DFT results

r2SCAN predicts that trigonal magnesium cadmium mercury telluride (MgCd₂Hg₃Te₆) [P3m1] (remark: doubtful: the gap is so narrow that the bands may be inverted) has a mean electron effective mass of 0.03 electron masses. SCAN+rVV10 predicts that tetragonal Zr-Cu-Al compound ZrCuAl₂ [P4/mmm] has a volume of 16.0 Å³ per atom. PET-MAD-S 1.6 (machine-learned potential) gives orthorhombic Ga₂InAsSb₂ [Imm2] (+1.5% strain applied along the [001] axis) a lowest optical phonon at the zone centre (negative if imaginary) of 50.41 cm⁻¹. r2SCAN gives Sc2ZrMg [Pmmm] a volume of 23.8 Å³ per atom. r2SCAN gives Al4NP2Sb [P-4m2] (-1.6% biaxial strain in the (110) plane) (remark: without LO-TO splitting) a highest zone-center phonon frequency of 503 cm⁻¹. r2SCAN gives trigonal cesium cadmium gallium chloride (CsCdGaCl₆) [P312] (with the lattice vectors of CsPbGaCl₆) a lowest optical phonon at the zone centre (negative if imaginary) of 38.84 cm⁻¹, a mean electronic relative permittivity of 2.574, a long-wavelength refractive index (mean over directions) of 1.604 and a birefringence (extraordinary less ordinary index) of -0.126. M08-HX gives rocksalt YN [Fm3̄m] (+3.6% [001]/[110] shear strain) a computed smallest direct gap of 3.846 eV. In experiments on unstrained YN (Fm-3m), the smallest direct gap is 1.45 eV (powder, optical absorption edge). PBEsol+DMFT predicts that Ca3Fe2PbO9 [P-3m1] has a largest lasting moment of a d shell in the paramagnet of 3.005 μB and a largest instantaneous moment of a d shell of 3.261 μB. r2SCAN gives orthorhombic Zr-Nb-Co-Sn compound Zr₂NbCo₆Sn₃ [Immm] a volume of 15.1 Å³ per atom. PBEsol predicts that wurtzite MgSe [P6₃mc] (remark: without LO-TO splitting) has a highest zone-center phonon frequency of 287 cm⁻¹. HSE06 predicts that Ca2Si3 [Immm] has a volume of 20.9 Å³ per atom. vdW-DF3-opt1 predicts that cubic copper telluride (Cu₇Te) [Fm3̄m] has a density of states within about 0.2 eV of the Fermi level of 0.392 states/eV per atom, a shear modulus (Hill average) of 27.87 GPa, a Young's modulus (Hill average) of 78.21 GPa, an elastic constant C11 of 150.2 GPa, an elastic constant C12 of 126.5 GPa and an elastic constant C44 of 48.72 GPa. PBEsol gives HfNbC2 [P4/mmm] a volume of 11.6 Å³ per atom. LDA predicts that cubic Li-Zr-Cu compound LiZrCu₄ [F4̄3m] has a density of states within about 0.2 eV of the Fermi level of 0.598 states/eV per atom. LDA gives cubic Mo-Ni compound MoNi₃ [Pm3̄n] a formation energy of -0.07 eV per atom. r2SCAN gives rhombohedral MgZnSSe [R3m] ((101̄0) in-plane biaxial strain of -1.5%) a computed smallest direct gap of 2.180 eV.